Calculated properties

## TiWCo₄ [P6̄m2, no. 187]
EAM (force field) results
volume: 12.9 Å³/atom

## LiMgOs₂O₆ [R32, no. 155]
MACE-MPA-0 (machine-learned potential) results
volume: 10.4 Å³/atom

## LiNiO₂ (lithium nickelate) [I4₁/amd, no. 141]
PET-OMAD-S (machine-learned potential) results
volume: 8.0 Å³/atom

## YTaBr₃Cl₅ [P1, no. 1]
SevenNet-l3i5+D3(BJ) (machine-learned potential) results
volume: 30.4 Å³/atom

## InGaNAs [Pm, no. 6]
DFT-PBE results
volume: 19.2 Å³/atom

## Au₄NI [I4̄m2, no. 119]
DFT-PBEsol results
volume: 19.1 Å³/atom

## Ge₂TeSe [Pm, no. 6]
DFT-PBEsol results
volume: 25.3 Å³/atom

## In₂Ga₄As₅N [Cm, no. 8]
PBE+D3 results
volume: 22.9 Å³/atom

## W₂Mo₃ [C2/m, no. 12]
DFT-PBEsol results
volume: 15.5 Å³/atom

## LaScYSbO₆ [R3, no. 146]
DFT (LDA) results
volume: 14.1 Å³/atom

## In₂GaP₃ [Imm2, no. 44]
DFT-PBEsol results
volume: 23.5 Å³/atom

## Ta₂NbVO₁₀ [Pm, no. 6]
DFT (r2SCAN) results
remark: doubtful
volume: 11.8 Å³/atom

## SnGeSi₄O₁₂ [C2, no. 5]
rigid-ion Morse (force field) results
volume: 14.1 Å³/atom

## Cd2HgSeTe2 [P3m1]
PET-OMAD-S (machine-learned potential) results
volume: 32.3 Å³/atom

## WC-type molybdenum mononitride
DFT-PBEsol results
volume: 9.9 Å³/atom
experimental value: MoN (P63mc): volume = 10.01 Å³/atom (diffraction)

## β-trisilicon tetranitride
SevenNet-0 (machine-learned potential) results
volume: 10.6 Å³/atom
experimental value: volume = 10.39 Å³/atom (200 K, diffraction)